Simulation summary

L11 AuCu by PBEsol -> N(E) within ~0.2 eV of E_F 0.308 states/eV per atom, average Fermi velocity 11.10 10⁵ m/s, unscreened plasma energy averaged over polarisation directions 8.543 eV, intraband plasma frequency ω_p (E ∥ ab) 8.595 eV, Drude plasma energy ħω_p along the c axis 8.436 eV, mean ρ_0 × λ over crystal directions 7.776 10⁻¹⁶ Ω m²
NaNbS2 (P6_3/mmc) by PET-OMAD-S (machine-learned potential) -> bulk elastic modulus 77 GPa
ordered Cs0.5Rb1.5Se (P-4m2), in the unit cell of CsRb3S2 by HSE06 -> calculated E_g 2.75 eV
zinc-blende GaSb (F-43m), +2.4% isotropic strain within the (111) plane by PBEsol -> ΔE vs. the undeformed cell 9.821 meV atom⁻¹, mean in-plane stress σ_∥ (positive = tensile) 2.531 GPa
NbO (Pm-3m), +3% isotropic strain within the (110) plane by SOGGA11 -> N(E) within ~0.2 eV of E_F 0.398 states/eV per atom, ΔE vs. the undeformed cell 29.00 meV atom⁻¹, mean in-plane stress σ_∥ (positive = tensile) 12.76 GPa
YAsO3 (R3m) by r2SCAN+D3(BJ)-ATM -> atomic volume 17.2 Å³/atom
LiYOS (P4/nmm) by PBEsol -> low-frequency dielectric constant 20.9
Ga5AgS8 (F-43m) by LDA -> N(E) within ~0.4 eV of E_F 0.204 states/eV per atom
SrCaPt2Ga (C2) by HISS -> calculated E_g 0.00 eV
Sc2Te3 (P2_1/m) by vdW-DF -> heat of formation -1.30 eV atom⁻¹
Mo4W5 (P-3m1), [1-100]–[0001] shear strain: +1.5% by HISS+SOC -> calculated E_g 0.00 eV
NaCd2GaSe3S (Cm) by r2SCAN+rVV10 -> atomic volume 26.4 Å³/atom
NbSO (Pm) by r2SCAN+D3(BJ) -> heat of formation -1.84 eV atom⁻¹
SnS (Cmc2_1) by HSE06 -> calculated direct band gap 1.568 eV [observed: SnS (orthorhombic puckered-layer (Pmcn), Pnma): smallest direct gap = 1.28 eV (300 K, polarized reflection/transmission)]
Cu7Co (Fm-3m), in the unit cell of Rh7Co by r2SCAN -> magnetic moment 0.25 μB/atom
Ba2Tl2O5 (Ima2), -2.4% biaxial strain in the (001) plane by PBEsol -> frequency of the lowest Γ-point optical mode (negative values denote imaginary frequencies) -106.0 cm⁻¹